Simulation summary

KLaFe(CN)6 (P-31c)
functional: r²SCAN
E_form: -0.33 eV per atom

Mn3Se2Br2 (Imma)
functional: r2SCAN+rVV10
magnetic moment: 0.71 μ_B/atom

La2IrO6 (P21/c)
functional: r²SCAN
theoretical density: 7.12 g/cm³
energy of cohesion: 6.03 eV per atom

Ac2CoMnO6 (C2/m)
functional: r2SCAN+U fit to orders, Monte Carlo
Curie temperature from exchange parameters fitted to energies of magnetic configurations: 318 K

CsNO3 (P6_3/mmc)
functional: r²SCAN
theoretical density: 3.39 g/cm³
decomposition energy (negative if stable): 29 meV atom⁻¹
energy of cohesion: 3.84 eV per atom
experimental value: CsNO3 (hexagonal, P31): density = 3.69 g/cm³

KBiClF6 (Cm)
functional: r²SCAN
volume per atom: 21.3 Å³ per atom

Pd2ThO6 (P-31m)
functional: HSE
calculated energy gap: 3.01 eV

MnO (P-6m2)
functional: r2SCAN+U
theoretical density: 5.35 g/cm³
decomposition energy (negative if stable): 73 meV atom⁻¹
experimental value: MnO (Fm-3m): density = 5.37 g/cm³ (296 K)

CsRb2NaW2O8 (P-3m1)
functional: HSE
calculated lowest direct bandgap: 6.59 eV

HfNiAl4 (Cmcm)
functional: GGA-PBE
magnetic moment: 0.00 μ_B/atom

Ca2Fe(CN)2 (C2/m)
functional: r²SCAN
remark: the magnetic order is undecided
magnetic moment: 0.26 μ_B/atom

La5Co19 (R-3m)
functional: r²SCAN
E_form: 0.06 eV per atom

Sr3BiI3 (R-3c)
functional: HSE
calculated energy gap: 1.07 eV

CrB-type SrGe
functional: r²SCAN
E_form: -0.72 eV per atom

Mn3FeSb4 (P-3m1)
functional: GGA-PBE
magnetic moment: 1.19 μ_B/atom

KYTe2 (R-3m)
functional: r2SCAN+rVV10
volume per atom: 35.0 Å³ per atom

Li13Cr5O18 (C2/c)
functional: r2SCAN+U+rVV10
remark: the magnetic order is undecided
maximum local magnetic moment: 1.66 μ_B

Lu3BiO6 (Ibca)
functional: r²SCAN
volume per atom: 14.7 Å³ per atom

Zr3Nb2Si3 (P63/mcm)
functional: GGA-PBE
theoretical density: 6.27 g/cm³
decomposition energy (negative if stable): -13 meV atom⁻¹
energy of cohesion: 6.59 eV per atom
Fermi-level density of states: 0.61 per eV per atom

orthorhombic NaOH, compare: structure
functional: GGA-PBE
V_atom (PBE): 11.37 Å³ per atom
energy of formation calculated with the PBE functional: -1.318 eV per atom
experimental value: formation enthalpy = -425 kJ/mol (rhombic, 298 K); NaOH (P21/m): volume = 10.98 Å³/atom (diffraction)

Ba2LaCoO (C2/m)
functional: r²SCAN
magnetic moment: 0.29 μ_B/atom

LaAuGe (P6_3mc)
functional: r²SCAN
theoretical density: 9.46 g/cm³
decomposition energy (negative if stable): -44 meV atom⁻¹
energy of cohesion: 4.72 eV per atom
Fermi-level density of states: 0.19 per eV per atom

CoPd3Sn4 (Pm), nonmagnetic calculation
functional: r²SCAN
E_form: -0.32 eV per atom

Ba7Ir6O19 (C2/m)
functional: r²SCAN
E_form: -1.90 eV per atom